DFT results

crystal, symmetry, system, functional, remark, result, expt.
MnCoSeTe, P3m1, +1% uniaxial strain along [0001], PBEsol, -, a-axis lattice constant 3.728 angstrom; c lattice constant 5.630 angstrom; density 7.854 g/cm³; mean nearest-neighbor separation 2.514 angstrom; shortest bond length from Co to its first coordination sphere 2.461 angstrom; maximum distance from Co to its first-shell neighbors 2.624 angstrom, -
monoclinic Sn2GeSi, No. 6, -, HSE03, "doubtful: the step to a band edge, which was taken from another method's bands, may not hold here", calculated E_g 0.0 eV, -
Zn2MnGe2, Imm2, -, PBEsol, -, calculated E_g 0.0 eV, -
corundum-type gallium sesquioxide, -, -, SevenNet-l3i5+D3(BJ) (machine-learned potential), -, mean atomic volume 10 A^3/atom, "Ga2O3 (C2/m): volume 10.44 Å³/atom (273 K, diffraction)"